ordered W0.25Mo0.75Te2 (Imm2); DFT-LDA; volume: 24.5 Å³/atom
C54 TiGe2 (Fddd); DFT (PBE); volume: 16.1 Å³/atom; vs expt.: volume = 15.97 Å³/atom (diffraction)
WSeTe (P63mc), +0.75% biaxial strain in the (0001) plane; r2SCAN+D3(BJ); volume: 23.1 Å³/atom
Mg5ZnO6 (C2/m), -2% biaxial strain in the (001) plane; SevenNet-0 (machine-learned potential); volume: 9.5 Å³/atom
simple cubic Bi; PET-MAD-S 1.6 (machine-learned potential); volume: 34.5 Å³/atom; vs expt.: Bi (R-3m): volume = 35.38 Å³/atom (diffraction)
ScBiAl2O6 (R3); r2SCAN+rVV10; volume: 10.3 Å³/atom
hcp Hf (P63/mmc), at 1.5 GPa; CHGNet 0.3.0 (machine-learned potential); volume: 22.1 Å³/atom; vs expt.: Hf (P63/mmc) at ambient pressure: volume = 22.38 Å³/atom (diffraction)
K2CuGaCl6 (Fm-3m), at 3 GPa; DFT (PBEsol); volume: 21.3 Å³/atom